First-principles data

Q: What does PBE+D3 give for a two-dimensional structure of SnO (+1.6% biaxial strain in its plane) (remark: without LO-TO splitting)?
A: The highest-frequency Γ mode without LO–TO splitting is 548 cm⁻¹.

Task: estimate the SevenNet-0 (machine-learned potential) result for β-GaNi (-1% biaxial strain in the (110) plane) (remark: without LO-TO splitting).
Answer: highest-frequency Γ mode without LO–TO splitting 210 cm⁻¹

Q: What does MACE-MPA-0 (machine-learned potential) give for Zr2PbBaO6 in Pm (remark: without LO-TO splitting)?
A: The highest-frequency Γ mode without LO–TO splitting is 721 cm⁻¹.

Q: What does DFT (r2SCAN) give for Ru2TaTi in Fm-3m (remark: without LO-TO splitting)?
A: The highest-frequency Γ mode without LO–TO splitting is 223 cm⁻¹.

Task: estimate the MACE-MPA-0 (machine-learned potential) result for NiPd2PtSi4 in Pm (remark: without LO-TO splitting).
Answer: highest-frequency Γ mode without LO–TO splitting 374 cm⁻¹

Task: estimate the PET-OMat-S (machine-learned potential) result for AlGa2As3 in Imm2 (remark: without LO-TO splitting).
Answer: highest-frequency Γ mode without LO–TO splitting 346 cm⁻¹

Task: estimate the DFT (r2SCAN) result for InYN2 in P4/mmm (remark: without LO-TO splitting).
Answer: highest-frequency Γ mode without LO–TO splitting 479 cm⁻¹

Task: estimate the DFT (PBEsol) result for hexagonal ZnSe (+1% uniaxial strain along [0001], other dimensions held) (remark: without LO-TO splitting).
Answer: highest-frequency Γ mode without LO–TO splitting 210 cm⁻¹
As measured, unstrained ZnSe (zincblende, F-43m) has a highest zone-centre phonon of 207 cm⁻¹ (Raman scattering).